Compound & Space group & Theory & Result & expt. \\
\hline
hafnium monosilicide (HfSi) & #216 & HSE06 hybrid DFT & theoretical least direct gap 0.55 eV; density 6.15 g/cm³; energy above competing phases 1388 meV/atom & HfSi (FeB type, Pnma): density = 10.27 g/cm³ \\
TlBa2NbO6 & R-3m & HSE06 hybrid DFT & theoretical least direct gap 4.06 eV; density 7.09 g/cm³; energy above competing phases 95 meV/atom & - \\
Al6MoO12 & #148 & HSE06 hybrid DFT & theoretical least direct gap 3.70 eV; theoretical band gap with spin-orbit coupling 3.42 eV; density 4.46 g/cm³; energy above competing phases 79 meV/atom & - \\
Ru2OsAl6 & #21 & HSE06 hybrid DFT & theoretical least direct gap 1.34 eV; density 7.47 g/cm³; energy above competing phases 19 meV/atom & - \\
MgGaAlO4 & P4122 & HSE06 hybrid DFT & theoretical least direct gap 5.58 eV & - \\
Be2GeS4 & #82 & HSE06 hybrid DFT & theoretical least direct gap 3.37 eV; density 2.98 g/cm³; energy above competing phases 58 meV/atom & - \\
cesium lead trifluoride (CsPbF3) & #99 & HSE06 hybrid DFT & theoretical least direct gap 4.40 eV & - \\
LiCrSb4O8 & P-4b2 & r2SCAN meta-GGA & theoretical least direct gap 1.76 eV & - \\
AuTa3O8 & #72 & HSE06 hybrid DFT & theoretical least direct gap 2.70 eV & - \\
Ta2Fe2SnTe & #115 & HSE06 hybrid DFT & theoretical least direct gap 2.11 eV & - \\
orthorhombic bismuth tantalate & - & HSE06 hybrid DFT & theoretical least direct gap 4.57 eV; theoretical band gap with spin-orbit coupling 4.27 eV; density 9.04 g/cm³; energy above competing phases -34 meV/atom & BiTaO4 (P-1): band gap = 2.77 eV (powder, UV-visible diffuse reflectance); BiTaO4 (phase not stated): density = 9.149 g/cm³ (from XRD lattice parameters); BiTaO4 (P-1): band gap = 3.06 eV (powder, UV-vis diffuse reflectance) \\
In6Se7 & #11 & HSE06 hybrid DFT & theoretical least direct gap 0.31 eV & smallest direct gap = 0.77 eV (300 K, microthermoreflectance) \\